Computed values

We ran PBE on ordered W$_{0.5}$Mo$_{0.5}$O$_3$ (space group Cmm2) (+1% uniaxial strain along [100]) and found that its maximum first-shell bond length around oxygen is 1.806 Å and its mean strain normal to the load axis is -0.367 %.

We ran PBEsol on Eu1 In2 Si2 (space group P4mm) (on the lattice of CaIn2Si2) (remark: doubtful) and found that its density of states within about 0.2 eV of the Fermi energy is 0.442 states/eV per atom and its spin polarization near E$_F$ is 52.77 %.

We ran PBE on Hg2 Pb1 S2 Se1 (space group P3m1) and found that its volume per atom is 31 Å³/atom.

When Cl3 P3 Pb2 Ti2 (space group P$\bar{6}$m2) is calculated with PBE, the cell length a is 6.363 Å, the lattice constant c is 6.074 Å, the mass density is 5.530 g/cm^3 and the ⟨d$_{NN}$⟩ is 2.642 Å.

In the lab, HfTiO4 (orthorhombic alpha-PbO2 type, disordered, Pbcn) shows a formation enthalpy of -2034 kJ/mol (powder, 298 K, oxide-melt solution calorimetry with tabulated oxide enthalpies). We ran PW91 on ordered Ti$_{0.5}$Hf$_{0.5}$O$_2$ (space group Cmmm) (remark: doubtful: it includes the strain energy of another functional's geometry) and found that its ΔH$_f$ is -3.3 eV atom⁻¹.

In experiments on unstrained CsHgF3 (Pm-3m), the volume is 19.09 Å³/atom (diffraction). We ran PBEsol on cubic perovskite CsHgF$_3$ (+2.4% biaxial strain in the (001) plane) and found that its volume per atom is 20 Å³/atom.

We ran MACE-MPA-0 (machine-learned potential) on NbZr2SnO8 (space group Amm2) and found that its lowest zone-centre optic mode frequency (negative when imaginary) is -75.79 1/cm.

When Ni3 Pd1 Si4 (space group Pm) is calculated with LDA, the density of states within about 0.2 eV of the Fermi energy is 0.272 states/eV per atom.

We ran PBE0@PBE on Cs2 F3 Rb1 (space group I4/mmm) (+1.2% biaxial strain in the (110) plane) and found that its calculated band gap is 7.8 eV.

When ordered OsSe$_{1.5}$Te$_{0.5}$ (space group P3m1) is calculated with PBE+D3(BJ), the mass density is 9.716 g/cm^3, the ⟨d$_{NN}$⟩ is 2.528 Å, the cell length a is 3.507 Å, the lattice constant c is 11.95 Å and the average Os-site bond length (6 nearest neighbors) is 2.552 Å.

We ran LDA on Mo1 Si6 W2 (space group C2/m) (remark: doubtful: it includes the strain energy of another functional's geometry) and found that its ΔH$_f$ is -0.5 eV atom⁻¹.

When Ba1 Mg1 O6 Ti2 (space group Pmm2) is calculated with rSCAN, the calculated smallest valence-to-conduction band gap at the same k-point is 3.557 eV.